As measured, WP2 (phase not stated) has a density of 9.17 g/cm³ (X-ray). r2SCAN meta-GGA gives orthorhombic WP$_{2}$ (space group #71) a density of 9.070 g cm⁻³, an average nearest-neighbor distance of 2.400 Å, a cell length a of 3.271 Å, a cell length b of 4.586 Å, a c-axis length of 12.00 Å and an average W-site bond length (8 nearest neighbors) of 2.528 Å.

HISS predicts that Ba3SrCd2S6 (space group Cm) has a calculated energy band gap of 3.52 eV.

DFT (PBEsol) predicts that tetragonal HgSnAs$_{2}$ (space group #122) has a modulus of rigidity (Hill average) of 23.65 GPa, a Hill-averaged Young's modulus of 62.08 GPa, an elastic stiffness constant C$_{11}$ of 75.19 GPa, an elastic stiffness constant C$_{12}$ of 45.28 GPa, an elastic stiffness constant C$_{13}$ of 45.42 GPa and an elastic stiffness constant C$_{33}$ of 74.23 GPa.

HSE06 hybrid DFT gives rhombohedral BiAlPAs (space group #160) a density of states within about 0.2 eV of the Fermi energy of 0.234 states/eV per atom.

HSEsol predicts that trigonal VSnS$_{2}$Se$_{2}$ (space group #164) (+1% biaxial strain parallel to (0001)) has a largest atomic spin magnetic moment of 1.423 μ_B.

WC gives Sr4As (space group Pm-3m) an average volume per atom of 43.4 Å³/atom.

PET-OMat-S+D3(BJ) (machine-learned potential) gives Sr4Te3 (space group R-3m) a modulus of rigidity (Hill average) of 12.78 GPa, a Hill-averaged Young's modulus of 32.62 GPa, an elastic stiffness constant C$_{11}$ of 42.04 GPa, an elastic stiffness constant C$_{12}$ of 16.34 GPa, an elastic stiffness constant C$_{13}$ of 16.57 GPa and an elastic stiffness constant C$_{33}$ of 35.99 GPa.

PET-OMat-S (machine-learned potential) predicts that tetragonal LaLu$_{2}$Zn (space group #99) has an E$_{f}$ of -0.13 eV per atom.

HSE06 hybrid DFT gives orthorhombic ordered CsMg$_{0.5}$Cd$_{0.5}$As$_{0.25}$P$_{0.75}$ (space group #42) a calculated energy band gap of 1.46 eV.

r2SCAN meta-GGA gives monoclinic ordered K$_{0.25}$Na$_{0.25}$Li$_{0.5}$BeP (space group #12) a shortest center-to-vertex distance in the Na coordination polyhedron of 3.185 Å and a maximum distance from Na to its first-shell neighbors of 3.671 Å.

r2SCAN meta-GGA gives orthorhombic Ru$_{2}$PtNi (space group #65) (under biaxial strain of +2.4% in the (100) plane, other dimensions fixed) an electron-phonon resistivity at 300 K of 20.8 μΩ·cm.

r2SCAN meta-GGA gives cubic KBaBi (space group #216) (remark: doubtful) a directional harmonic mean hole mass ⟨1/m$_{h}$*⟩⁻¹ of 1.118 m0.

GAM predicts that orthorhombic Mn$_{6}$Mo$_{2}$W (space group #69) (remark: doubtful) has a total magnetic moment per atom of 1.69 μ_B/atom.

r2SCAN+rVV10 predicts that orthorhombic BaAu$_{2}$Si (space group #59) has a density of states within about 0.2 eV of the Fermi energy of 0.479 states/eV per atom.

DFT (PBEsol) gives tetragonal LuNi$_{2}$B$_{2}$C (space group #139) a (ρλ)_c of 9.902 10⁻¹⁶ Ω m².

HSE06 hybrid DFT predicts that tetragonal YAu$_{3}$P (space group #99) has a calculated energy band gap of 0.00 eV.

HSE06 hybrid DFT predicts that FrCsAg2Te2 (space group P-3m1) has an average electron effective mass of 0.13 m0.

r2SCAN meta-GGA gives tetragonal AcCuOTe (space group #129) (+2% biaxial strain parallel to (001)) (remark: without LO-TO splitting) a highest phonon wavenumber at q = 0 (without LO–TO splitting) of 388 1/cm.

HSE06 hybrid DFT predicts that rhombohedral K$_{4}$BeP$_{2}$ (space group #166) has a calculated energy band gap of 1.80 eV.

HSE06 hybrid DFT gives TaAg2Cu3 (space group P4mm) a density of states within about 0.2 eV of the Fermi energy of 0.451 states/eV per atom.

optB88-vdW predicts that orthorhombic ordered Zr$_{0.25}$Hf$_{0.75}$C (space group #47) has a density of states within about 0.2 eV of the Fermi energy of 0.138 states/eV per atom.

r2SCAN+rVV10 predicts that triclinic TlTeH (space group #2) (+1.6% biaxial strain parallel to (100)) (remark: without LO-TO splitting) has a highest phonon wavenumber at q = 0 (without LO–TO splitting) of 4351 1/cm.

HISS predicts that rhombohedral TiCuAl$_{2}$ (space group #160) has an average volume per atom of 14.9 Å³/atom.

DFT (PBEsol) predicts that hexagonal HfAuAl (space group #194) has an E$_{f}$ of -0.57 eV per atom.

r2SCAN meta-GGA predicts that Ca2Au (space group I4/mmm) has an average volume per atom of 29.5 Å³/atom.

rVV10 predicts that trigonal ordered SnS$_{0.75}$Se$_{0.75}$Te$_{0.5}$ (space group #156) has an elastic stiffness constant C$_{33}$ of 33.21 GPa, an elastic stiffness constant C$_{44}$ of 10.32 GPa and a Poisson's ratio (Hill) of 0.329.

DFT-LDA gives SrMg2In (space group F-43m) a modulus of rigidity (Hill average) of 22.14 GPa, a Hill-averaged Young's modulus of 55.61 GPa, an elastic stiffness constant C$_{11}$ of 55.65 GPa, an elastic stiffness constant C$_{12}$ of 29.17 GPa, an elastic stiffness constant C$_{44}$ of 31.24 GPa and a Poisson's ratio (Hill) of 0.256.

DFT (PBEsol) predicts that tetragonal Li$_{6}$S$_{2}$Se (space group #139) has a θ$_{D}$ from the mean sound velocity of 496.3 K.

HSE06+D3 gives rhombohedral CaAgSeCl (space group #166) (-1.5% biaxial strain parallel to (0001)) (remark: without LO-TO splitting) a highest phonon wavenumber at q = 0 (without LO–TO splitting) of 268 1/cm.

In experiments on NiSi (Pnma), the volume is 12.15 Å³/atom (diffraction). DFT-LDA predicts that tetragonal NiSi (space group #129) has an average volume per atom of 11.1 Å³/atom.

HSE06 hybrid DFT gives tetragonal TiLi (space group #129) a calculated energy band gap of 0.00 eV.

DFT-LDA gives monoclinic Ca$_{4}$TeSIBr (space group #10) an average volume per atom of 27.3 Å³/atom.